First-principles data

As measured, V2ZnO4 (Fd-3m) has a volume of 10.62 Å³/atom (diffraction). Within r2SCAN, spinel V2ZnO4 is found to have a volume of 10.4 Å3/atom.